First-principles data

- CaZn3In [I4mm, #107], biaxially strained by +1% in the (100) plane: r2SCAN mean atomic volume 20.9 Å³/atom
- Mg2HfZrRh2Ga2 [P-4m2], P-4m2 order with 33% unlike pairs: BEEF-vdW mean atomic volume 18.2 Å³/atom
- ZrNbCrC [P-6m2]: r2SCAN mean atomic volume 15.0 Å³/atom
- HgCdZn5O7 [R3m, #160]: MACE-MPA-0 (machine-learned potential) mean atomic volume 13.8 Å³/atom
- CoNiAl [P3m1, #156]: r2SCAN (remark: doubtful) mean atomic volume 12.0 Å³/atom
- C6H3Cl3 [C2/c, #15], at 3 gigapascals: r²SCAN+D3(BJ) mean atomic volume 12.2 Å³/atom
- tantalum disilicide (TaSi2) [C2/m, #12]: r2SCAN mean atomic volume 16.3 Å³/atom [observed: TaSi2 (P6422): volume 14.47 Å³/atom (diffraction)]
- LaYTa2O8 [C2, #5]: PBEsol mean atomic volume 12.8 Å³/atom
- Ca2Au3As4 [P4mm]: MACE-MPA-0 (machine-learned potential) mean atomic volume 21.9 Å³/atom
- PtNi5Si6 [Pmm2, #25]: mBEEF mean atomic volume 11.7 Å³/atom
- Mn3Si4 [I4/mmm], spins alternating (100) planes: PBEsol mean atomic volume 10.9 Å³/atom
- ordered TaW4.5Mo0.5 [P-3m1, #164], biaxially strained by +1.6% in the (11-20) plane: PBEsol mean atomic volume 16.2 Å³/atom
- Al2Ga2S5Se [C2], -1.5% biaxial strain in the (001) plane: HSE06 mean atomic volume 17.7 Å³/atom
- C4H9PO4Te [Pc, #7]: MACE-MPA-0+D3(BJ) (machine-learned potential) mean atomic volume 12.3 Å³/atom
- BePb3S4 [I-42m, #121]: HSE06 mean atomic volume 28.8 Å³/atom
- Ta6O [C2/m, #12]: HSE06 mean atomic volume 16.4 Å³/atom
- V6MnCo [Amm2]: r2SCAN mean atomic volume 12.2 Å³/atom
- Pt3AuAs8 [R-3]: PET-MAD-S 1.6 (machine-learned potential) mean atomic volume 18.7 Å³/atom
- NbAg4 [I4/m, #87]: PET-OMat-S (machine-learned potential) mean atomic volume 17.8 Å³/atom
- ordered In0.25Sc0.75N [R3m, #160]: SevenNet-l3i5 (machine-learned potential) mean atomic volume 15.0 Å³/atom
- Sb2InSn [P4/mmm, #123], biaxially strained by -3% in the (001) plane: optB88-vdW mean atomic volume 28.9 Å³/atom
- CdSn4S2Te3 [I4/mmm, #139]: PET-MAD-S 1.6 (machine-learned potential) mean atomic volume 28.9 Å³/atom
- FeAsP [P2/m, #10]: SCAN+rVV10 mean atomic volume 13.5 Å³/atom
- rock-salt neptunium monotelluride: PET-OMat-S (machine-learned potential) mean atomic volume 30.2 Å³/atom